Calculated properties

Calculations on MnCoSb3 (space group Cmmm) with rev-vdW-DF2 yield a cell volume per atom of 20.9 A^3/atom.
With HSE06, we obtain for TiAg₂Al (space group Fm-3m) a cell volume per atom of 16.5 A^3/atom.
With r2SCAN, we obtain for Ru₉Pt (space group P-6m2) a cell volume per atom of 13.7 A^3/atom.
With PBEsol, we obtain for Ga₅N₂As₃ (space group R3m) a cell volume per atom of 17.9 A^3/atom.
Calculations on NbMoCu₃Al₃ (space group Pmm2) (+2.4% uniaxial strain along [001]) with PBEsol yield a cell volume per atom of 14.2 A^3/atom.
With HISS, we obtain for Au₂Sn₃Pb (space group Pn-3m) a cell volume per atom of 25.7 A^3/atom.
With r2SCAN, we obtain for TaNb5C6 (space group Amm2) a cell volume per atom of 11.6 A^3/atom.
Calculations on CsUAgS₃ (space group Cmcm) with PET-OMat-S (machine-learned potential) yield a cell volume per atom of 28.4 A^3/atom. Experimentally, it has a volume of 27.21 Å³/atom (153 K, diffraction).
Calculations on zinc metasilicate (ZnSiO₃) (space group Ibam) with r2SCAN (remark: doubtful: a label or description may not fit the structure that was computed) yield a cell volume per atom of 13.9 A^3/atom. When ZnSiO3 (C2/c) is measured, the volume is 11.05 Å³/atom (diffraction).
Calculations on bismuth monotelluride (BiTe) (space group P6₃/mmc) with OFR2 yield a cell volume per atom of 40.0 A^3/atom. Experiment gives BiTe (P-3m1) a volume of 33.89 Å³/atom (diffraction).
Calculations on Pt₂CoNiAl₆ (space group Pm) (+4.5% biaxial strain in the (001) plane) with PBEsol yield a cell volume per atom of 15.5 A^3/atom.
With SevenNet-0 (machine-learned potential), we obtain for MgMnRu2 (space group R-3m) (-1.5% biaxial strain in the (0001) plane) a cell volume per atom of 13.9 A^3/atom.